* SrSb₂ (Fd3̄m): DFT (PBEsol) average volume per atom 30.7 Å^3/atom
* SrAg₂ZrF₈ (I4/mmm): r2SCAN meta-GGA average volume per atom 14.4 Å^3/atom
* ThRu₃C (Pm3̄m): r2SCAN meta-GGA average volume per atom 14.9 Å^3/atom
* ReO₂F₂ (P4/mmm): r²SCAN+rVV10 average volume per atom 18.1 Å^3/atom
* Nb₆SnSb (Pm3̄): r2SCAN meta-GGA average volume per atom 18.5 Å^3/atom
* CsAu₃ (P6/mmm): r2SCAN meta-GGA average volume per atom 32.7 Å^3/atom
* UO₃ (uranium trioxide) (Cmmm): r²SCAN+rVV10 average volume per atom 21.8 Å^3/atom; vs measured: UO3 (Pm-3m): volume 18.06 Å³/atom (diffraction)
* Rb2GeAs2 (Ibam): DFT (PBE) average volume per atom 34.9 Å^3/atom
* MgPtGe (Pnma): r2SCAN meta-GGA average volume per atom 18.5 Å^3/atom
* PdTeS (Pca2₁): r2SCAN meta-GGA average volume per atom 24.1 Å^3/atom
* AlI3 (P21/c): r²SCAN+rVV10 average volume per atom 40.9 Å^3/atom; vs measured: volume 41.17 Å³/atom (diffraction)
* TcGe (Pm3̄m): r2SCAN meta-GGA average volume per atom 14.0 Å^3/atom
* Ag₂AlIO₆ (R3): r2SCAN meta-GGA average volume per atom 12.6 Å^3/atom
* xenotime terbium phosphate: r2SCAN meta-GGA average volume per atom 12.1 Å^3/atom; vs measured: volume 12.18 Å³/atom (diffraction)
* Ca₂Mg₂Cd (I4/mmm): DFT (PBEsol) average volume per atom 27.3 Å^3/atom
* Y₂ReOs₃ (P6₃/mmc): r2SCAN meta-GGA average volume per atom 18.0 Å^3/atom
* NbOsSb (F4̄3m): r2SCAN meta-GGA average volume per atom 19.9 Å^3/atom
* Bi2MgTe4 (R-3m): r²SCAN+rVV10 average volume per atom 32.6 Å^3/atom
* Ca₂NiSe (Cmcm): r2SCAN meta-GGA average volume per atom 24.8 Å^3/atom
* Na₃AlSb₂ (Ibam): r²SCAN+rVV10 average volume per atom 27.5 Å^3/atom
* Na4AsH (I41/a): r2SCAN meta-GGA average volume per atom 24.3 Å^3/atom
* Co₂Ni₂Be₃Ge (R3̄m): r2SCAN meta-GGA average volume per atom 9.5 Å^3/atom
* Cu₂PtBr₆ (R3̄): r²SCAN+rVV10 average volume per atom 25.0 Å^3/atom
* ScTi₃Fe₈Si₄ (Pm3̄m): r2SCAN meta-GGA average volume per atom 11.5 Å^3/atom
* NaPaKr2Cl6 (Fm-3m): r2SCAN meta-GGA average volume per atom 32.2 Å^3/atom
* Fe₂O(PO₄) (C2/c): r²SCAN+U average volume per atom 11.2 Å^3/atom; vs measured: volume 11.10 Å³/atom (diffraction)
* Nb6SiTe (Pm-3): r2SCAN meta-GGA average volume per atom 17.4 Å^3/atom
* Rb₂MgH₄ (Pnma): r²SCAN+rVV10 average volume per atom 19.9 Å^3/atom
* Cs₂SnICl₅ (I4mm): r²SCAN+rVV10 average volume per atom 33.0 Å^3/atom
* GeTe (germanium telluride) (P6₃mc): r²SCAN+rVV10 average volume per atom 28.0 Å^3/atom; vs measured: GeTe (Fm-3m): volume 27.16 Å³/atom (diffraction)
* Na₂BrCl₅ (C2/m): r²SCAN+rVV10 average volume per atom 26.8 Å^3/atom
* Tl₃Ag₂Te₆ (I4/mmm): DFT (PBEsol) average volume per atom 30.4 Å^3/atom